LiMgInO3 [Imm2]; DSH; theoretical band gap: 5.4 eV
Rh5Ge3 [Cmmm]; HISS; theoretical band gap: 0.0 eV [lab value: Rh5Ge3 (Pbam): band gap = 0 eV (a metal, no gap)]
scheelite-type SrMoO4 [I41/a], +4.5% biaxial strain in the (100) plane, other dimensions held; hybrid DFT (HSE06); theoretical band gap: 5.2 eV
CdGaAsS [R3m], (0001) in-plane biaxial strain of +2%; evGW0@PBEsol; theoretical band gap: 1.3 eV
BiGaTeO6 [P312]; DFT (r2SCAN); theoretical band gap: 2.8 eV [lab value: band gap = 3.49 eV (298 K, UV-vis diffuse reflectance)]
TiTaNb [I4mm]; DFT (PBEsol); theoretical band gap: 0.0 eV
ZnBiO2I [I4mm]; AM05; theoretical band gap: 1.6 eV
CaCu2O4 [I41/a], using the SrCu2O4 cell parameters; DFT (LDA); theoretical band gap: 0.5 eV
WP2 [C2/m], +1.5% biaxial strain in the (100) plane; rMS-RPBEl; theoretical band gap: 0.0 eV [lab value: unstrained WP2 (Cmc21): band gap = 0 eV (a metal, no gap)]
Al [Cmcm]; hybrid DFT (HSE06); theoretical band gap: 0.0 eV [lab value: Al (phase not stated): band gap = 0 eV (a metal, no gap)]
Lu3ScB8 [P6/mmm], (11-20) in-plane biaxial strain of +2%; vdW-DF-cx; theoretical band gap: 0.0 eV
V2AlC MAX phase [P63/mmc], (10-10) in-plane biaxial strain of -1%; PBEsol+DMFT; theoretical band gap: 0.0 eV [lab value: unstrained V2AlC (MAX phase, P63/mmc): band gap = 0 eV (a metal, no gap)]